Crystal  Symmetry  System  Functional  Remark  Calculated band gap [eV]  experiment
diamond cubic Si  Fd-3m  -  GW (G0W0@PBE)  -  1.09  band gap = 1.12 eV (cubic, 298 K)
ordered MoS₁.₅Se₀.₅  P3m1, No. 156  -  GW (G0W0@PBE)  doubtful  1.13  MoS1.5Se0.5 (alloy, P63/mmc): optical gap = 1.79 eV (1 layer, photoluminescence)
Hf1 S2  -  freestanding sheet  PBE+D3(BJ)  -  1.21  -
Mo2 S2 Se1 Te1  P3m1, No. 156  2 + 2 superlattice  HSE06@PBE  -  0.66  -
ordered Al₀.₅Ga₀.₅As  P3m1, No. 156  2 + 2 superlattice  r2SCAN meta-GGA  -  1.40  -
Pt1 Se2  -  freestanding sheet, two layers, parallel, Se over Se  GGA-PBE  -  0.85  -
C1 Hf1 N1 Ti1  P3m1, No. 156  1 + 1 superlattice  PW91  -  0.00  -
SnCdSeS  P3m1  3 + 3 superlattice  GGA-PBEsol  -  0.00  -
Ag1 Au1 In1 Sn1  Pmm2, No. 25  1 + 1 superlattice  GGA-PBEsol  -  0.00  -
H1 Si3  -  freestanding sheet, two layers, parallel, H over Si  PBE0@PBE  -  2.15  -
S1 Se2 Te1 Zn4  P3m1, No. 156  1 + 1 superlattice  HSE06@PBE  -  1.28  -
ScGaAlN3  I4mm  -  HSE06 hybrid DFT  -  1.96  -
Mo1 S1 Se1 Te2 W1  P3m1, No. 156  1 + 1 superlattice  HSE06@PBE  -  0.98  -
Bi1 Sc1 Se2 Te1  -  freestanding sheet, two layers, parallel, Te over a deeper Se  r2SCAN meta-GGA  doubtful: the gap is so narrow that the bands may be crossed or inverted  0.06  -
Br3 Cl3 Cs2 Pb2  R3̄m, No. 166  1 + 1 superlattice  GGA-PBE  -  1.73  CsPbBr1.5Cl1.5 (alloy, Pnma): band gap = 2.6 eV (diffuse reflectance)
GaSe  -  sheet, two layers, parallel, Se over Se  HSE06 hybrid DFT  -  2.67  -
MoSe2  -  sheet, two layers, parallel, Se over Mo  GLLB-SC  -  1.68  -
CsCl-type CsBr  Pm3̄m, No. 221  -  GW (G0W0@LDA)  -  6.70  band gap = 7.3 eV
Hf1 S2 Se2 Zr1  P3m1, No. 156  1 + 1 superlattice  GGA-PBE  -  0.45  -
Na2 S3 Sb2 Te1  Cm, No. 8  -  HSE06 hybrid DFT  -  1.43  -
Pb1 Se1 Sn1 Te1  P2/m, No. 10  1 + 1 superlattice  r2SCAN meta-GGA  -  0.00  -
Bi1 O6 Pb1 Sr1 Ta1  Amm2, No. 38  2 + 2 superlattice  GGA-PBE  -  1.49  -
Li2 Nb1 O6 Ta1  R3, No. 146  1 + 1 superlattice  GGA-PBEsol  -  3.45  -
Cs2HgPbF6  P4/mmm  1 + 1 superlattice  GW (G0W0@PBE)  -  2.89  -
ordered Rb₀.₅Li₀.₅Se  P6₃/mmc, No. 194  -  r2SCAN meta-GGA  -  1.28  -
S2 Sn1  -  freestanding sheet  revPBE+D3  -  1.55  -
ordered GaSe₀.₅S₀.₅  -  freestanding sheet, two layers, turned 180°, S over a hollow  HSEsol  -  2.44  -
TaNbPSbS2  Pm  2 + 2 superlattice  GGA-PBE  -  0.00  -
MoSTe  -  sheet, two layers, turned 180°, Te over S  r²SCAN+D3(BJ)  -  0.00  -
TaSnS4  P2/m  -  GGA-PBE  -  0.00  -
ordered In₀.₅Ga₀.₅Se  -  freestanding sheet, two layers, parallel, Se over In  HSE06 hybrid DFT  -  1.77  -
Al1 As2 Ga1 In2 P2  Cm, No. 8  2 + 2 superlattice  PBE0  -  2.17  -